crystal  space group  system  method  remark  result  experiment
Sn2SeSO10  C2  at 1.5 GPa  DFT-PBEsol  -  volume 13.5 Å³/atom  -
cubic double perovskite Sr2AlTaO6  -  -  TPSSh  -  photon energy at which the absorption coefficient reaches 10 μm⁻¹ 5.306 eV; reflectance R at λ = 589 nm 11.91 %; refractive index at a wavelength of 589 nm 2.054; k (589 nm) 0.000; refractive index at a wavelength of 193 nm 1.838; k (193 nm) 1.400  -
monoclinic Cs2BaCd2S4  C2/m  -  SevenNet-0 (machine-learned potential)  without LO-TO splitting  top zone-centre optical mode 261 1/cm  -
tetragonal Fe4Pt4Ni  I4/mmm  external pressure of 4 GPa  DFT-HSE06  -  total magnetic moment per atom 1.73 μ_B/atom  -
C11b MoGe2  -  -  DFT-r2SCAN  -  volume 15.0 Å³/atom  MoGe2 (Pnma): volume 15.65 Å³/atom (diffraction)
LiNbO3-type MgTiO3  R3c  -2% biaxial strain in the (0001) plane  DFT-HSE06  -  volume 9.9 Å³/atom  unstrained MgTiO3 (R-3): volume 10.26 Å³/atom (diffraction)
cubic Cs2PbCrCl6  Fm-3m  FM  DFT (LDA)  -  average DOS within approximately ±0.4 eV of the Fermi level 0.199 states/eV per atom; spin polarization P close to the Fermi level 100 %; maximum atom-resolved spin moment 3.632 μB  -
cubic LuRuZn4  F-43m  -  HISS  -  volume 15.1 Å³/atom  -
monoclinic C2H4Sb4  Cc  external pressure of 4.5 GPa  r²SCAN+D3(BJ)  -  volume 15.2 Å³/atom  -
Ge2Sn2STe3  P4mm  -  DFT-HSE06  doubtful  k (589 nm) 4.848  -
tetragonal Hg4SSe2Te  I-42m  -  DFT-PBEsol  -  volume 29.4 Å³/atom  -
TlSe-type In0.5Ga0.5Se  -  (001) biaxial strain, ε_∥ = +3.6%, ε_⊥ = 0  HSEsol+SOC  -  calculated band gap 0.19 eV  -
monoclinic Ca2MgMoO6  C2/m  -  PET-OMat-S (machine-learned potential)  without LO-TO splitting  top zone-centre optical mode 768 1/cm  -
trigonal YHBrI  P-3m1  -  rev-vdW-DF2  -  bulk modulus K 28 GPa  -
monoclinic ScSb3Se4TeS  Pm  -  r²SCAN+D3(BJ)  -  volume 27.3 Å³/atom  -
orthorhombic Ba2Sc2O5  Pbam  -  RS-DDH  -  calculated E_g^dir 4.904 eV; median photon energy of the optical transitions 10.41 eV  -
cubic Ir7Co  Fm-3m  -  DFT-HSE06  -  softest optical mode frequency at q = 0 (negative if unstable) 108.0 1/cm  -
orthorhombic HfAlGe  Cmcm  -  LAK  -  volume 18.1 Å³/atom  -
Ti5Cu3Ru2  P3m1  on the lattice of Ti5Cu3Al2  DFT-HSE06  -  calculated band gap 0.00 eV  -
Ni3Sn4  C2/m  -  DFT (LDA)  doubtful: the average over energy may be far from the value at the Fermi level itself, and can even change the other way  average DOS within approximately ±0.2 eV of the Fermi level 0.420 states/eV per atom  -
rhombohedral WSn3S4Se4  R3m  -  SCAN  -  average DOS within approximately ±0.4 eV of the Fermi level 0.396 states/eV per atom  -
C4H12Br6O4Ta2  P-1  at 0.5 GPa  rVV10  -  calculated E_g^dir 2.438 eV  -
orthorhombic Li2TlGaSe4  Fmm2  -  DFT-PBEsol  -  volume 24.6 Å³/atom  -
monoclinic Mg3Y2Co2  C2/m  biaxially strained by +3% in the (010) plane  DFT-r2SCAN  -  a-axis length 10.38 Å; unit cell dimension b 4.031 Å; c 7.128 Å; ρ 4.156 g cm⁻³; ⟨d_NN⟩ 2.620 Å; minimum distance from Y to its nearest neighbors 2.858 Å  -